DFT results

| Compound | Space group | Case | Functional | Remark | Result | experimental value |
|---|---|---|---|---|---|---|
| In4Ag3AuAs8 | P-1 | - | GGA-PBEsol | - | electronic density of states near the Fermi level (within about 0.4 eV) 0.277 states/eV per atom; mixing enthalpy with respect to C2/m InAuAs2 and C2/m InAgAs2 -0.929 meV/atom | - |
| Ge2BiGaTe5 | R3m | neutral Bi vacancy, 36-atom cell | r2SCAN+rVV10 | doubtful | electronic density of states near the Fermi level (within about 0.4 eV) 0.415 states/eV per atom | - |
| trigonal BaCa4Sr2 | P3m1 | neutral barium monovacancy (V(Ba)), 28-atom simulation cell | GGA-PBEsol | - | electronic density of states near the Fermi level (within about 0.4 eV) 1.446 states/eV per atom | - |
| orthorhombic CrMnTi2Zr2 | Cmcm | - | r2SCAN meta-GGA | - | electronic density of states near the Fermi level (within about 0.4 eV) 1.022 states/eV per atom | - |
| tetragonal CuGeZr | I4/mmm | gallium atom occupying a germanium lattice site (Ga(Ge)), Ga doping level: 10% | HSE06 hybrid DFT | - | electronic density of states near the Fermi level (within about 0.4 eV) 0.276 states/eV per atom | - |
| monoclinic ordered Ge0.5Si6.5C | Cm | neutral interstitial oxygen atom (O(i)), 32-atom simulation cell | rSCAN | - | electronic density of states near the Fermi level (within about 0.4 eV) 0.076 states/eV per atom | - |
| trigonal GePd3Pt3Si2 | P3 | neutral interstitial oxygen atom (O(i)), 27-atom simulation cell | LAK | - | electronic density of states near the Fermi level (within about 0.4 eV) 0.281 states/eV per atom | - |
| Ni | Fm-3m | - | GGA-PBEsol | - | electronic density of states near the Fermi level (within about 0.4 eV) 1.520 states/eV per atom; spin polarisation of the electronic states near the Fermi level -65.49 %; maximum atom-resolved spin moment 0.616 μB | ordered moment = 0.6 μB (for Ni, reduced to saturation at 0 K) |
| tetragonal PdPt6Sn | P4/mmm | neutral palladium monovacancy (V(Pd)), 32-atom simulation cell | r2SCAN meta-GGA | - | electronic density of states near the Fermi level (within about 0.4 eV) 0.931 states/eV per atom | - |
| triclinic NiPtRu6W4 | P1 | - | r2SCAN meta-GGA | - | electronic density of states near the Fermi level (within about 0.4 eV) 0.956 states/eV per atom; mixing enthalpy with respect to Cm W2Ru3Ni and Cm W2Ru3Pt -1.188 meV/atom | - |
| Sc3Zr5N8 | R-3m | neutral N vacancy (next to 2 Sc and 4 Zr), 32-atom cell | GGA-PBEsol | - | electronic density of states near the Fermi level (within about 0.4 eV) 0.259 states/eV per atom | - |
| SrNiCuZn | R3m | Mn substituting for Ni, 1 in 8 | GGA-PBEsol | - | electronic density of states near the Fermi level (within about 0.4 eV) 0.530 states/eV per atom; spin polarisation of the electronic states near the Fermi level -6.78 %; net spin magnetic moment per cell 3.682 μB; maximum atom-resolved spin moment 3.438 μB | - |
| TaIrSi | Pnma | neutral Si vacancy, 24-atom cell | GGA-PBEsol | - | electronic density of states near the Fermi level (within about 0.4 eV) 0.503 states/eV per atom | - |
| Zr2RhPt3Si4 | P-4m2 | Hf substituting for Zr, 1 in 8 | r2SCAN meta-GGA | - | electronic density of states near the Fermi level (within about 0.4 eV) 0.226 states/eV per atom | - |
| monoclinic Mo3S6Se2V | Pm | - | rVV10 | - | electronic density of states near the Fermi level (within about 0.4 eV) 0.350 states/eV per atom | - |
| hexagonal NiPY | P63/mmc | neutral nickel on the yttrium site (Ni(Y)) (site 1 of 2), 36-atom simulation cell | DFT-LDA | doubtful: the average over energy may be far from the value at the Fermi level itself, and can even change the other way | electronic density of states near the Fermi level (within about 0.4 eV) 0.530 states/eV per atom | - |